First-principles data

As measured, unstrained Ba2O9V3 (P21) has a volume of 14.70 Å³/atom (diffraction). At the GGA-PBEsol level, Ba₂O₉V₃ (P2₁) ((001) biaxial strain, ε = -1%) shows an average volume per atom of 14.4 Å³/atom.